| crystal | symmetry | case | measured | theory | remark | result |
|---|---|---|---|---|---|---|
| cubic AlLa | Pm$\bar{3}$m, cubic | - | - | hybrid DFT (HSE06) | - | density of states within about 0.2 eV of the Fermi level 0.232 states/eV per atom; mean Fermi velocity 6.183 10⁵ m/s |
| tetragonal HfZrRu$_2$Sb$_2$ | P$\bar{4}$m2, tetragonal | - | - | hybrid DFT (HSE06) | - | density of states within about 0.2 eV of the Fermi level 1.009 states/eV per atom; shear modulus (Hill average) 43.57 GPa; Young's modulus (Hill average) 119.6 GPa; elastic constant C11 202.1 GPa; elastic constant C12 155.5 GPa; elastic constant C13 111.9 GPa |
| monoclinic MgPb$_5$SSe$_5$ | P2/m, monoclinic | - | - | DFT-PBEsol | - | theoretical smallest direct gap 0.226 eV |
| monoclinic NaSbS | P2$_1$/m, monoclinic | - | - | hybrid DFT (HSE06) | - | theoretical band gap 0.2 eV |
| Ag2ZnGeS3Te | Cm | at the lattice parameters of Ag2ZnSnS3Te | - | hybrid DFT (HSE06) | - | theoretical smallest direct gap 1.008 eV |
| cubic CdAl$_3$N | Pm$\bar{3}$m, cubic | - | - | DFT-PBEsol | - | lowest optical phonon at the zone centre (negative if imaginary) 114.8 cm⁻¹ |
| orthorhombic Rb$_2$K$_2$SeS | Pmn2$_1$, orthorhombic | - | - | hybrid DFT (HSE06) | - | volume 35 Å³ per atom |
| monoclinic Bi$_4$AsPSe$_3$S | Cm, monoclinic | - | - | hybrid DFT (HSE06) | - | theoretical band gap 0.5 eV |
| PbCdSe2 | R3m | on the lattice of HgCdSe2 | - | hybrid DFT (HSE06) | - | theoretical smallest direct gap 1.694 eV |
| tetragonal GeSiO$_4$ | I$\bar{4}$, tetragonal | - | - | DFT-PBEsol | - | energy of formation -2.2 eV per atom |
| CuSiSO2 | Pmc21 | - | - | PBEsol+D3 | doubtful: the run may have ended in a false, metastable or unconverged electronic or spin state | net moment 0.0 μB per atom |
| hexagonal NaAgSe | P6$_3$/mmc, hexagonal | - | - | DFT-PBEsol | - | theoretical band gap 0.0 eV |
| tetragonal Sr$_4$As$_2$N | I4/mmm, tetragonal | - | - | DFT-PBEsol | doubtful | resistivity at 300 K 64 μΩ cm |
| MnMo3Co4 | I4/mmm | - | - | DFT (r2SCAN) | doubtful | net moment 0.1 μB per atom |
| monoclinic TiSn$_2$Se$_6$ | C2/m, monoclinic | (001)-plane biaxial strain: -3%, cell clamped out of plane | - | rVV10 | - | density of states within about 0.2 eV of the Fermi level 0.366 states/eV per atom; energy relative to the unstrained cell 15.54 meV/atom; mean in-plane stress, positive in tension -3.515 GPa |
| SnGe7 | I-42m | - | Ge0.875Sn0.125 (alloy, Fd-3m): thermal conductivity 5.2 W/(m K) (film, 700 nm, 295 K, Raman thermometry) | PET-OMat-S (machine-learned potential) | - | mean lattice thermal conductivity at 300 K 22.34 W/(m K); lattice thermal conductivity across the c axis at 300 K 23.13 W/(m K); lattice thermal conductivity along the c axis at 300 K 20.77 W/(m K); mean lattice thermal conductivity at 300 K with a single isotope of each element 24.11 W/(m K) |
| Mg2Ru2P | P4/mbm | - | - | DFT-PBEsol | - | density of states within about 0.2 eV of the Fermi level 0.322 states/eV per atom; shear modulus (Hill average) 62.79 GPa; Young's modulus (Hill average) 164.4 GPa; elastic constant C11 275.8 GPa; elastic constant C12 192.3 GPa; elastic constant C13 61.08 GPa |
| InAl3SbAs3 | P3m1 | - | - | DD-RSH-CAM | - | theoretical band gap 1.3 eV |
| tetragonal LaAuSi | I$\bar{4}$m2, tetragonal | - | - | MACE-MPA-0 (machine-learned potential) | - | energy of formation -0.8 eV per atom |
| orthorhombic TaTiSi$_2$ | Amm2, orthorhombic | - | - | rev-vdW-DF2 | - | density of states within about 0.2 eV of the Fermi level 0.586 states/eV per atom; mean Fermi velocity 3.934 10⁵ m/s |
| monoclinic NbNO | C2/m, monoclinic | - | - | DFT (r2SCAN) | - | mean distance from Nb to its 6 nearest neighbours 2.065 Å |
| tetragonal Ti$_4$Co$_2$Al$_5$Ga | I4/mmm, tetragonal | - | - | hybrid DFT (HSE06) | - | energy of formation -0.5 eV per atom |
| cubic Mg$_3$HgSe$_4$ | P$\bar{4}$3m, cubic | - | - | hybrid DFT (HSE06) | - | theoretical band gap 2.3 eV |
| tetragonal La$_4$SnSe$_3$ | I4/mmm, tetragonal | - | - | optB88-vdW | - | density of states within about 0.2 eV of the Fermi level 0.492 states/eV per atom |
| rhombohedral Y$_2$InSe | R$\bar{3}$m, rhombohedral | - | - | DFT-PBEsol | - | elastic constant C13 60.67 GPa; elastic constant C33 96.41 GPa; elastic constant C44 57.40 GPa; Drude plasma energy (mean over directions) 3.663 eV; Drude plasma energy (in the basal plane) 3.724 eV; Drude plasma energy (along c) 3.536 eV |
| Nb3WO8 | Pm-3m | +0.8% uniaxial strain along [111] | - | hybrid DFT (HSE06) | - | density of states within about 0.4 eV of the Fermi level 0.720 states/eV per atom; energy relative to the unstrained cell -0.084 meV/atom; uniaxial stress, positive in tension 0.324 GPa |
| trigonal Mg$_2$Zn$_2$SSe$_3$ | P3m1, trigonal | -2% [11$\bar{2}$0] uniaxial strain | - | r²SCAN+D3(BJ)-ATM | - | energy relative to the unstrained cell 1.915 meV/atom; uniaxial stress, positive in tension -1.331 GPa |
| rhombohedral Pd$_5$Sn | R32, rhombohedral | - | - | optB88-vdW | - | density of states within about 0.2 eV of the Fermi level 0.644 states/eV per atom |
| monoclinic InAl$_3$Sb$_2$As$_2$ | Cm, monoclinic | - | - | PET-MAD-S 1.6+D3(BJ) (machine-learned potential) | - | lowest optical phonon at the zone centre (negative if imaginary) 39.76 cm⁻¹ |
| monoclinic lithium azide (LiN$_3$) | C2/m, monoclinic | - | - | DFT (r2SCAN) | - | volume 11 Å³ per atom |
| Ga4SnSb2Se | I-42m | - | - | PET-OMAD-S (machine-learned potential) | - | elastic constant C44 32.74 GPa; Poisson's ratio (Hill average) 0.273; longitudinal speed of sound in a polycrystal 3.828 km/s; transverse speed of sound in a polycrystal 2.139 km/s; elastic Debye temperature 235.0 K |
| K2Li4AsSb | Pmm2 | - | - | DFT-PBEsol | without LO-TO splitting | top optical phonon 431 cm⁻¹ |